Simulation summary

C4H5F2NO2 in P21/c, at p = 4.5 GPa by HSE06+D3(BJ) -> calculated band gap 7.24 eV
BrCl3GaNa in Cm, Cm-ordered, unlike-pair fraction 50% by DD-RSH-CAM (remark: doubtful: a label or description may not fit the structure that was computed) -> calculated band gap 7.30 eV
Hg7Pt in Fm-3m by DFT (r2SCAN) -> calculated band gap 0.00 eV
CdCu2GeSe2Te2 in P1, P1-ordered, unlike-pair fraction 50% by AM05 -> calculated band gap 0.00 eV
TaSe2 in R3m, at 6 GPa by BEEF-vdW -> calculated band gap 0.00 eV; vs experiment: TaSe2 (R3m) at ambient pressure: band gap = 0 eV (a metal, no gap)
PtSe6SnZr in P312, constrained to the HfZrSnSe6 lattice by rev-vdW-DF2 -> calculated band gap 0.20 eV
CaCdO6TeZn in R3 by hybrid DFT (HSE06) -> calculated band gap 3.61 eV
LuSe2 in Pmmn, uniaxially strained by +3% along [100], zero transverse strain by hybrid DFT (HSE06) (remark: doubtful: the cells may differ in a second way, such as a distortion that only some of them made, so their differences needn't come from the stated change) -> calculated band gap 0.53 eV
Hf3OZn in Cmcm by DFT-PBEsol -> calculated band gap 0.00 eV
Mo3W4 in R-3m, +2.4% (0001) biaxial strain, out-of-plane dimension fixed by DFT-PBEsol -> calculated band gap 0.00 eV
WMoNi2 in P4/mmm, on the lattice of WMoRu2 by DFT (LDA) -> calculated band gap 0.00 eV
MgHg2ZnSe4 in R3m by SCAN0 -> calculated band gap 1.72 eV
Br3IMgNa2 in Immm, at p = 1.5 GPa by DFT-PBEsol -> calculated band gap 3.03 eV
Mg3SeTe2 in P-3m1 by hybrid DFT (HSE06) -> calculated band gap 1.16 eV
C3H5NS2 in P-1 by HSE06+D3(BJ) -> calculated band gap 3.89 eV
Al5As2BNP3 in Pm, (100) biaxial strain, ε = +1% by CAM-B3LYP -> calculated band gap 3.60 eV
Y4CPb2 in I4/mmm by DFT-PBEsol -> calculated band gap 0.00 eV
ZnFe2O4 in Imma by hybrid DFT (HSE06) -> calculated band gap 2.69 eV; vs experiment: ZnFe2O4 (Fd-3m): band gap = 1.88 eV
SnZnTe2 in P3m1 by LDA (VWN) (remark: doubtful: the gap is so narrow that the bands may be crossed or inverted) -> calculated band gap 0.03 eV
Nb4O5 in I4/m by DFT (r2SCAN) -> calculated band gap 0.00 eV
B3MoV in C2/m by hybrid DFT (HSE06) -> calculated band gap 0.00 eV
SrSe in Pm-3m, on the lattice of BaSe by DFT-PBEsol -> calculated band gap 1.31 eV; vs experiment: unstrained SrSe (phase not stated): band gap = 3.81 eV (2 K, indirect, X-Γ)
Ag2O6SnW in R3 by hybrid DFT (HSE06) -> calculated band gap 2.79 eV
Ag2Rb2Se4Zr in C222, at p = 2 GPa by HSEsol -> calculated band gap 2.47 eV